At the MACE-MPA-0 (machine-learned potential) level, a (110) slab of alpha-Fe (3.9 Å film) shows a surface energy per unit area of 2.26 J/m². Measurements on Fe (Im-3m) find a mean surface energy of 1.95 J/m² (in ultra high vacuum or helium).

According to EAM (force field), a (010) slab of orthorhombic CoNiCu (space group Imm2, No. 44) (3.6 Å film) has a surface energy per unit area of 1.86 J/m².

At the LDA level, a sheet of Hf2SSe2Te (space group Pm) (2 layers) shows a work function φ of 5.18 eV.

According to LDA, a (11-20) slab of rhombohedral NaYO2 (space group R-3m, No. 166) (6.8 Å film) has an ionisation energy of 4.58 eV.

According to PBEsol, a (001) slab of orthorhombic GeSi3O8 (space group Immm, No. 71) (9.1 Å film) has a surface energy per unit area of 1.28 J/m².

According to LDA, ZrSnTe4 (space group P-3m1) has a density of states N(E) averaged over approximately EF ± 0.4 eV of 0.386 states/eV per atom.

At the PBEsol level, trigonal Si2SnC (space group P31m, No. 157) (remark: doubtful) shows an orientationally averaged electronic relative permittivity εr,∞ of 16.08 and a mean long-wavelength refractive index of 4.010.

At the MACE-MPA-0 (machine-learned potential) level, tetragonal Mg2SnSiN4 (space group I-4, No. 82) shows a volume of 12.6 Å^3/atom.

At the PBEsol level, the Si_Ge^{0} defect in rhombohedral Ge3Si3N8 (space group R3, No. 146) (28-atom cell, from the pure elements) (remark: doubtful: it includes the strain energy of another functional's geometry) shows a formation energy E_f of -2.50 eV.

According to PBE, a (001) slab of orthorhombic SrRuO3 (5.6 Å film) has a density of states N(E) averaged over approximately EF ± 0.2 eV of 0.462 states/eV per atom and a near-EF spin polarization of -50.46 %.

At the rev-vdW-DF2 level, a sheet of hexagonal BN (space group P-6m2, No. 187) (4 layers) shows a calculated minimum direct band gap of 4.407 eV. Experiment gives BN (hexagonal (layered), P63/mmc) a smallest direct gap of 6.42 eV (film, 300 K, photocurrent excitation spectroscopy).

According to PBEsol, the Si_As defect in tetragonal BaMn2As2 (space group I4/mmm, No. 139) (1 in 10) (remark: not the ground state) has a density of states N(E) averaged over approximately EF ± 0.4 eV of 0.741 states/eV per atom, a near-EF spin polarization of -19.12 %, a total spin moment per cell of 20.37 μB and a largest local magnetic moment (spin contribution) of 2.122 μB.

According to EAM (force field), dhcp Al (space group P6_3/mmc, No. 194) has a volume of 16.9 Å^3/atom. Measurements on Al (Fm-3m) find a volume of 16.60 Å³/atom (diffraction).

According to LDA, a (100) slab of tetragonal SnSiO4 (space group I-4, No. 82) (8.0 Å film) has an ionisation energy of 8.70 eV.

At the rVV10 level, orthorhombic SnGe2ZnO4 (space group Pmm2, No. 25) (remark: doubtful: the cell and its end members may not have kept one structure) shows a ΔH_mix relative to Sn3ZnO4 (Pmm2) and Ge3ZnO4 (Pmm2) of 13.84 meV atom⁻¹.

At the PBE level, orthorhombic AgInTeSe (space group Pmm2, No. 25) shows a volume of 32.2 Å^3/atom.

According to PBEsol, a (100) slab of orthorhombic CaAg (space group Cmcm, No. 63) (8.2 Å film) has a density of states N(E) averaged over approximately EF ± 0.2 eV of 0.614 states/eV per atom.

At the HSE06@PBE level, a (001) slab of monoclinic GeSiO4 (space group P2_1, No. 4) (21.1 Å film) shows a calculated minimum direct band gap of 4.804 eV.

At the PBE level, a (110) slab of tetragonal ZrMnAuIn (space group P4mm, No. 99) (9.8 Å film) shows a work function φ of 4.01 eV.

At the PBE level, a (100) slab of tetragonal Co2NiSi6 (space group I4/mmm, No. 139) (3.8 Å film) shows a surface energy per unit area of 1.51 J/m².

At the PBEsol level, a (100) slab of tetragonal Cs2SnBrCl5 (space group I4mm, No. 107) (11.1 Å film) shows a surface energy per unit area of 0.10 J/m².

According to PBE, a neutral Al vacancy (site 3 of 3) in InGa2Al3N6 (space group Cm) (36-atom cell, from the pure elements) has a formation energy E_f of 8.78 eV.

According to PBE, a (11-20) slab of rhombohedral VNiF (space group R3m, No. 160) (5.2 Å film) has an average nearest-neighbour interatomic distance of 2.093 Å, a slab thickness between the outermost nuclei of 4.382 Å and a minimum nearest-neighbour distance of 1.964 Å.

According to PET-OMAD-S (machine-learned potential), the v_Hf^{0} defect in monoclinic Hf2Ta3C5 (space group C2/m, No. 12) (30-atom cell, from the pure elements) has a formation energy E_f of 7.72 eV.

At the MACE-MPA-0 (machine-learned potential) level, a (110) slab of half-Heusler LiInSn (4.7 Å film) shows a surface energy per unit area of 0.43 J/m².

According to PET-OMat-S (machine-learned potential), a (101) slab of theta-Al2Cu (space group I4/mcm, No. 140) (3.8 Å film) has a surface energy per unit area of 1.09 J/m².

According to vdW-DF-C09, a (100) slab of monoclinic NiAl (space group C2/m, No. 12) (10.7 Å film) (remark: doubtful: it includes the strain energy of another functional's geometry) has a surface energy per unit area of 2.44 J/m².

At the PBEsol level, a neutral Sn vacancy in Heusler TiFe2Sn (space group Fm-3m) (32-atom cell) shows a density of states N(E) averaged over approximately EF ± 0.4 eV of 0.866 states/eV per atom, a near-EF spin polarization of -29.80 %, a total spin moment per cell of 2.992 μB and a largest local magnetic moment (spin contribution) of 0.469 μB.

According to PBE, W substituting for Mo in MoGeSi (space group Cmcm) (8.33% W) has a length of lattice vector a of 4.642 Å, a cell parameter along the b axis of 8.074 Å, a unit-cell parameter c of 4.635 Å, a doped-site bond distance d_avg, averaged over the 10 nearest neighbours of 2.681 Å and a relative change in volume per atom of 0.044 %.

According to PBE, rhombohedral NaLiN2O6 (space group R-3, No. 148) has an orientationally averaged electronic relative permittivity εr,∞ of 2.401, a mean long-wavelength refractive index of 1.549 and a ne − no of -0.253.

According to PBE, the Hf_Sc defect in hexagonal ScRuP (space group P-62m, No. 189) (11.1% Hf) has a density of states N(E) averaged over approximately EF ± 0.4 eV of 0.395 states/eV per atom.

According to PET-OMAD-S (machine-learned potential), a (10-10) slab of NiAs-type AuSn (7.5 Å film) has a surface energy per unit area of 0.65 J/m².